Simulation summary

Q: What does DFT-PBEsol give for triclinic Hg2MgSe2S in P1?
A: The volume is 26.7 Å³/atom.

Q: What does DFT-r2SCAN give for monoclinic ThPo2Br2 in C2/m?
A: The volume is 39.4 Å³/atom.

Q: What does DFT-PBEsol give for orthorhombic ordered SnGe0.5Si1.5C in Pmm2?
A: The volume is 17.8 Å³/atom.

Q: What does DFT-HSE06 give for Ta2Nb2Cr3 in P3m1?
A: The volume is 15.2 Å³/atom.

Task: estimate the DFT-r2SCAN result for monoclinic ordered In0.6Ga0.4As0.8Sb0.2 in Cm.
Answer: volume 27.3 Å³/atom

Task: estimate the DFT-PBEsol result for orthorhombic RhGeTe in Pbca.
Answer: volume 19.4 Å³/atom

Task: estimate the PET-OMAD-S+D3(BJ) (machine-learned potential) result for monoclinic GaAl5Se6 in Cm.
Answer: volume 23.2 Å³/atom

Task: estimate the PET-MAD-S 1.6 (machine-learned potential) result for orthorhombic ordered In0.6Al0.4P0.8As0.2 in Imm2.
Answer: volume 24.0 Å³/atom

Q: What does DFT-r2SCAN give for trigonal Zn2CdSe3 in P3m1?
A: The volume is 24.7 Å³/atom.

Q: What does DFT-PBEsol give for monoclinic SnAgYTe3 in P21/m?
A: The volume is 29.1 Å³/atom.

Q: What does DFT-PBEsol give for A15 V3Si?
A: The volume is 12.6 Å³/atom.
When it is measured, the volume is 13.15 Å³/atom (diffraction).

Q: What does DFT-PBEsol give for tetragonal CuAuYSi2 in I-4m2?
A: The volume is 16.6 Å³/atom.